Simulation summary

DFT (PBEsol) run on MgPb3S4 in R-3m, (11-20) surface, 10.1 Å film finished: surface energy per unit area = 0.52 J m⁻²
SCAN+rVV10 run on Fe7 Nb6 in R-3m, niobium-site hafnium (8-fold site), 4.17% Hf doping finished: DOS within ~0.4 eV of EF = 0.907 states/eV per atom, spin polarisation near the Fermi level = -7.71 %, total magnetization of the cell = 39.92 Bohr magnetons, maximum site-projected spin moment = 2.005 Bohr magnetons
DFT (PBEsol) run on ferrous pyrophosphate in P21/c, (010) surface plane, 4.9 Å thick film finished: maximum site-projected spin moment = 3.390 Bohr magnetons
r2SCAN+D3(BJ) run on La5Ru3Al2 in I213, neutral Al vacancy, 40-atom cell, from the pure elements finished: formation energy E_f = 1.84 eV
r2SCAN+D4 run on Br1 N1 Zn2 in Pna21, nitrogen-site oxygen, 1/8 substitution finished: calculated max. energy gap near EF = 2.181 eV, calculated energy gap between occupied and unoccupied states = 0.000 eV; vs experimental value: undoped Br1 N1 Zn2 (Pna21): band gap 3.28 eV
DFT (r2SCAN) run on tetragonal VIr, iridium-site iron, 1/16 substitution finished: ΔE_sub = 1.69 eV
r2SCAN+SOC run on ordered Mg0.5Zn0.5TiPd2 in R-3m, neutral vacancy on the magnesium sublattice, supercell size: 32 atoms finished: DOS within ~0.4 eV of EF = 0.804 states/eV per atom
PET-MAD-S 1.6 (machine-learned potential) run on Al5 Sc6 Zn1 in Cmmm, neutral vacancy on the scandium sublattice (14-fold site), 36-atom host supercell, chemical potentials taken from the elemental phases finished: formation energy E_f = 1.90 eV
DFT (r2SCAN) run on ordered In0.5Ga0.5P0.25As0.75 in P-4m2, gallium-site lead, 1/8 substitution finished: lattice constant a = 4.166 Å, c = 11.79 Å, average distance from the dopant site to its 4 nearest neighbors = 2.757 Å, ΔV_atom/V_atom = 2.830 %
DFT (r2SCAN) run on Ag2 Ga1 Ge1 Sr1 in I4mm, silver-site zinc, 1/10 substitution finished: lattice constant a = 4.503 Å, c = 10.57 Å, average distance from the dopant site to its 4 nearest neighbors = 2.596 Å, ΔV_atom/V_atom = -0.654 %
vdW-DF run on Bi4 In1 Se7 in P-3m1, neutral vacancy on the selenium sublattice (site 2 of 4), 36-atom host supercell, chemical potentials taken from the elemental phases (remark: doubtful: it includes the strain energy of another functional's geometry) finished: formation energy E_f = 0.81 eV
HISS run on LaNiGe3 in I4mm, (100) surface, 6.6 Å film finished: work function = 3.97 eV